{"compound": "Ba2MnMoO6", "space_group": "Fm-3m", "system": "external pressure of 10 GPa", "method": "PBEsol", "remark": "doubtful", "density of states within about 0.2 eV of the Fermi energy [states/eV per atom]": 0.289, "spin polarization near EF [%]": -60.32, "maximum local spin moment [Bohr magnetons]": 1.740, "lab value": "Ba2MnMoO6 (cubic rock-salt-ordered double perovskite, Fm-3m) at ambient pressure: ordered moment = 4.04 μB (powder, for Mn, neutron diffraction)"}
{"compound": "Co3RhNi2", "space_group": "P3m1", "method": "PBEsol", "density of states within about 0.2 eV of the Fermi energy [states/eV per atom]": 1.273, "spin polarization near EF [%]": -46.15, "maximum local spin moment [Bohr magnetons]": 1.747}
{"compound": "MnFe3PdNi", "space_group": "Pm", "method": "PBEsol", "density of states within about 0.2 eV of the Fermi energy [states/eV per atom]": 1.258, "spin polarization near EF [%]": 11.42, "maximum local spin moment [Bohr magnetons]": 2.484}
{"compound": "HfZrTiSe6", "space_group": "Cm", "method": "LDA", "density of states within about 0.2 eV of the Fermi energy [states/eV per atom]": 0.134}
{"compound": "ZrTiSe3Te", "space_group": "Cm", "system": "-1% biaxial strain in the (100) plane", "method": "TM", "density of states within about 0.2 eV of the Fermi energy [states/eV per atom]": 0.222}
{"compound": "Pb3MgO", "space_group": "Pm-3m", "method": "r²SCAN+rVV10", "remark": "doubtful", "density of states within about 0.2 eV of the Fermi energy [states/eV per atom]": 0.357}
{"compound": "Ba2CuH6", "space_group": "I4/mmm", "method": "PBEsol", "density of states within about 0.2 eV of the Fermi energy [states/eV per atom]": 0.154}
{"compound": "NbSn2S5Se", "space_group": "P3m1", "system": "-2.25% uniaxial strain along [11-20]", "method": "r²SCAN+rVV10", "density of states within about 0.2 eV of the Fermi energy [states/eV per atom]": 0.251, "E(ε) − E(0) [meV atom⁻¹]": 4.918, "uniaxial stress (+ tensile, − compressive) [GPa]": -3.147}
{"compound": "Ga3AlBSb5", "space_group": "R3m", "system": "ε_biax = +2% in the (0001) plane", "method": "PBEsol", "density of states within about 0.2 eV of the Fermi energy [states/eV per atom]": 0.051, "E(ε) − E(0) [meV atom⁻¹]": 7.806, "mean in-plane stress σ∥ (positive = tensile) [GPa]": 2.280}
{"compound": "In3Ga2P2Bi3", "space_group": "R3m", "method": "HSE06", "density of states within about 0.2 eV of the Fermi energy [states/eV per atom]": 0.099}
{"compound": "L12 Fe3Ge", "system": "ε_biax = +3% in the (001) plane", "method": "r²SCAN+SOC", "density of states within about 0.2 eV of the Fermi energy [states/eV per atom]": 0.411, "maximum local spin moment [Bohr magnetons]": 2.752, "largest magnitude of the atomic orbital moment μL [Bohr magnetons]": 0.060, "lab value": "unstrained Fe3Ge (Pm-3m): ordered moment = 2.2 μB (for Fe, magnetization and Mossbauer spectroscopy)"}
{"compound": "YbZn2P2", "space_group": "P-3m1", "method": "PBEsol", "remark": "doubtful: the average over energy may be far from the value at the Fermi level itself, and can even change the other way", "density of states within about 0.2 eV of the Fermi energy [states/eV per atom]": 1.096}
{"compound": "Ru4Ni", "space_group": "Immm", "method": "MS-B86bl", "density of states within about 0.2 eV of the Fermi energy [states/eV per atom]": 0.931}
{"compound": "AuAl", "space_group": "P21/m", "system": "+1.5% uniaxial strain along [001]", "method": "optB88-vdW", "density of states within about 0.2 eV of the Fermi energy [states/eV per atom]": 0.238}
{"compound": "CuInGe2O6", "space_group": "R3", "method": "PBEsol", "density of states within about 0.2 eV of the Fermi energy [states/eV per atom]": 0.466}
{"compound": "Sc4AuHgC2", "space_group": "P-6m2", "method": "MS-B86bl", "density of states within about 0.2 eV of the Fermi energy [states/eV per atom]": 0.717}
{"compound": "SnSTe", "space_group": "P2_1/m", "method": "r²SCAN+rVV10", "density of states within about 0.2 eV of the Fermi energy [states/eV per atom]": 0.151, "structural energy difference relative to the P2/m form [meV atom⁻¹]": 17.98}
{"compound": "ScCo2Ga4", "space_group": "R-3m", "method": "rVV10", "density of states within about 0.2 eV of the Fermi energy [states/eV per atom]": 0.594}
{"compound": "Co2Pt", "space_group": "P-3m1", "method": "PBEsol", "density of states within about 0.2 eV of the Fermi energy [states/eV per atom]": 0.833, "Fermi velocity averaged over the Fermi surface [10⁵ m/s]": 4.095, "spin polarization near EF [%]": -59.22, "maximum local spin moment [Bohr magnetons]": 1.753}
{"compound": "Pt3Ni3Mg2", "space_group": "Pmmm", "system": "cell parameters taken from Pt3Ni3Zn2", "method": "r²SCAN", "density of states within about 0.2 eV of the Fermi energy [states/eV per atom]": 0.592, "spin polarization near EF [%]": -49.23, "Hill shear modulus [GPa]": 88.59, "E_VRH [GPa]": 232.9, "maximum local spin moment [Bohr magnetons]": 0.763, "VRH Poisson's ratio": 0.314}
{"compound": "Pb2SnZnTe4", "space_group": "P4/mmm", "method": "optB88-vdW", "density of states within about 0.2 eV of the Fermi energy [states/eV per atom]": 0.253}
{"compound": "Ru7Co", "space_group": "Fm-3m", "method": "optB86b-vdW", "density of states within about 0.2 eV of the Fermi energy [states/eV per atom]": 1.081}
{"compound": "Y6LuGaO", "space_group": "F-43m", "method": "LDA", "density of states within about 0.2 eV of the Fermi energy [states/eV per atom]": 0.961}
{"compound": "YAu2InAl", "space_group": "P4/nmm", "method": "r²SCAN", "remark": "doubtful", "density of states within about 0.2 eV of the Fermi energy [states/eV per atom]": 0.424}